DFT results

Within r2SCAN+D3(BJ)-ATM, TiWS$_{2}$Te$_{2}$ [P3m1, no. 156] is found to have a formation enthalpy of -0.76 eV/atom.
Within hybrid DFT (HSE06), HfTa$_{2}$C$_{2}$ [Immm, no. 71] is found to have an atomic volume of 13.6 Å3/atom.
Within DFT (r2SCAN), InGaP2 [Cmmm] (at 6 GPa) is found to have a largest In–ligand distance in the first coordination shell of 2.526 Å and a volume strain ε$_{V}$ of -7.056 %.
Within DFT-LDA, MnP-type ZrTe [Pnma] is found to have a DOS near E$_{F}$ (about ±0.2 eV) of 0.435 states/eV per atom.
Hf$_{2}$Ta$_{2}$C$_{3}$N [Pmmm, no. 47] was studied in DFT (r2SCAN), where its DOS near E$_{F}$ (about ±0.2 eV) equals 0.212 states/eV per atom.
Within mBEEF, NaHf$_{2}$N$_{3}$ [P$\bar{3}$m1, no. 164] is found to have a formation enthalpy of -1.64 eV/atom.
Experimentally, Al2Cu (I4/mcm) has a bulk modulus of 117 GPa (powder, equation of state fit). Within DFT (PBEsol), θ-Al$_{2}$Cu [I4/mcm, no. 140] is found to have a bulk modulus B$_{0}$ of 109 GPa.
AuCrO$_{2}$ [Cmcm, no. 63] was studied in hybrid DFT (HSE06), where its highest zone-center phonon frequency of the computed cell equals 704.4 cm-1 and its max. atomic spin moment m$_{s}$ equals 2.624 μ_B.
Within DFT (r2SCAN), Nb$_{3}$Pd [Pm$\bar{3}$n, no. 223] is found to have an atomic volume of 17.3 Å3/atom.
Within CHGNet 0.3.0 (machine-learned potential), Ag$_{3}$PS$_{4}$ [Pmn2$_{1}$, no. 31] (+1.5% biaxial strain parallel to (001)) (remark: without LO-TO splitting) is found to have a highest phonon wavenumber at q = 0 (without LO–TO splitting) of 386 cm-1.
When unstrained SrRuO3 (orthorhombic perovskite, Pnma) is measured, the saturation moment per atom is 0.32 μB (single crystal, magnetization). Within DFT (r2SCAN), SrRuO3 [I4/mcm] (+1% uniaxial strain along [001]) is found to have a magnetization M of 0.40 μ_B/atom.
Within N12, FePd$_{5}$ [P$\bar{6}$2m, no. 189] is found to have a magnetization M of 0.78 μ_B/atom.
TiGaB [P$\bar{6}$m2, no. 187] (+1% biaxial strain parallel to (0001)) was studied in hybrid DFT (HSE06), where its wavenumber of the lowest-lying optical phonon at the Brillouin zone centre (negative if imaginary) equals 61.15 cm-1.
Within DFT (r2SCAN), Ag$_{2}$ZnSe$_{4}$ [I4$_{1}$/a, no. 88] is found to have a ρ$_{calc}$ of 6.470 g/cm3, a mean nearest-neighbour distance of 2.521 Å, a cell length a of 6.825 Å, a c lattice constant of 13.16 Å and a mean bond length between the Zn site and its 8 nearest neighbours of 2.897 Å.
Fe3CoPd2 [P4/mmm] was studied in LDA+SOC, where its DOS near E$_{F}$ (about ±0.2 eV) equals 0.965 states/eV per atom, its max. atomic spin moment m$_{s}$ equals 2.821 μ_B and its maximum absolute local orbital moment equals 0.079 μ_B.
Within PET-OMAD-S (machine-learned potential), RbAg$_{3}$Mg$_{4}$Sb$_{4}$ [I4mm, no. 107] is found to have a Voigt–Reuss–Hill shear modulus of 11.18 GPa, a polycrystalline Young's modulus (Hill) of 28.01 GPa, a highest zone-center phonon frequency of the computed cell of 317.1 cm-1, a Poisson's ratio ν$_{H}$ in the Hill approximation of 0.253, a polycrystalline longitudinal sound velocity of 2.725 km/s and a transverse sound velocity v$_{t}$ of the polycrystalline aggregate of 1.567 km/s.
BeAg2GeS4 [I-4] was studied in DFT (r2SCAN) (remark: without LO-TO splitting), where its highest phonon wavenumber at q = 0 (without LO–TO splitting) equals 512 cm-1.
Within DFT (PBEsol), CuAsTe [P$\bar{3}$m1, no. 164] is found to have a formation enthalpy of 0.04 eV/atom.
Within G0W0+BSE, Sr$_{3}$Ga$_{3}$Ge$_{2}$SbO$_{14}$ [P321, no. 150] (+3% biaxial strain parallel to (0001)) is found to have a refractive index at λ = 589 nm from the Bethe–Salpeter equation of 1.850.
Within r2SCAN+rVV10, MoCo$_{2}$ [Fd$\bar{3}$m, no. 227] is found to have a DOS near E$_{F}$ (about ±0.2 eV) of 0.957 states/eV per atom, a spin polarization around the Fermi energy of -26.01 % and a max. atomic spin moment m$_{s}$ of 1.910 μ_B.
In experiments on unstrained PtCu3 (ordered L1_2, Pm-3m), the band gap is 0 eV (metallic, no gap). Within hybrid DFT (HSE06), Cu3Au-type PtCu$_{3}$ (ε = +3% along [110], all other strain components zero) is found to have a calculated band gap of 0.00 eV.
Cs$_{2}$ZnSi [Cmcm, no. 63] was studied in DFT (PBEsol), where its hole eff. mass (directional harmonic avg.) equals 0.462 m_e, its Voigt–Reuss–Hill shear modulus equals 4.34 GPa, its polycrystalline Young's modulus (Hill) equals 11.86 GPa, its Poisson's ratio ν$_{H}$ in the Hill approximation equals 0.367, its polycrystalline longitudinal sound velocity equals 2.234 km/s and its transverse sound velocity v$_{t}$ of the polycrystalline aggregate equals 1.023 km/s.
V$_{3}$Cu [Cmmm, no. 65] (P = 5 GPa) was studied in HSEsol (remark: without LO-TO splitting), where its highest phonon wavenumber at q = 0 (without LO–TO splitting) equals 276 cm-1.
Within hybrid DFT (HSE06), TaIrRhAl [R3m, no. 160] is found to have a calculated band gap of 0.00 eV.
Within AM05, MgSe$_{2}$ [R$\bar{3}$m, no. 166] (+3.6% biaxial strain parallel to (0001)) is found to have an atomic volume of 26.2 Å3/atom.
Within DD-RSH-CAM, AlPS$_{2}$Se$_{2}$ [C2, no. 5] is found to have a calculated band gap of 3.31 eV.
Within PET-OMAD-S (machine-learned potential), AuF$_{3}$ [R$\bar{3}$m, no. 166] is found to have an atomic volume of 17.9 Å3/atom.
Cd2Zn2SeTe3 [P3m1] was studied in DFT (r2SCAN), where its electron effective mass equals 0.11 m_e.
Within PET-OMAD-S (machine-learned potential), YRuAl [P$\bar{6}$2m, no. 189] is found to have a formation enthalpy of -0.55 eV/atom.
Within DFT (PBEsol), Be$_{2}$Cd$_{4}$SeTe$_{5}$ [P3m1, no. 156] is found to have a formation enthalpy of -0.34 eV/atom.
In$_{4}$BAs$_{4}$Sb [R3m, no. 160] was studied in AM05 (remark: doubtful: it includes the strain energy of another functional's geometry), where its formation enthalpy equals 0.00 eV/atom.
Within WC, Zr4N2TeSe [P-6m2] is found to have a DOS near E$_{F}$ (about ±0.2 eV) of 0.402 states/eV per atom.